Computed values

- Sm5NiBi2 (I4/mcm), (211) surface plane: r2SCAN surface energy per unit area 0.9 J/m2
- Y2HfN3 (R-3m): r2SCAN ΔHf -1.9 eV atom⁻¹
- (CH4)(S8) (P4/n): r2SCAN+rVV10 average volume per atom 19 Å3/atom
- Cs8PbSn7I8O48 (P312): r2SCANh calculated band gap Eg 3.8 eV
- barium indate (I4122), (001) surface plane: r2SCAN ionization energy 2.5 eV
- D019 yttrium trialuminide (P63/mmc): LDA net magnetic moment μ 0.0 Bohr magnetons per atom
- D022 VPt3, (114) surface plane: r2SCAN vacuum work function 5.0 eV
- SnTa2O6 (Pnma): HSE06 average volume per atom 14 Å3/atom [experiment: SnTa2O6 (Cc): volume 12.85 Å³/atom (diffraction)]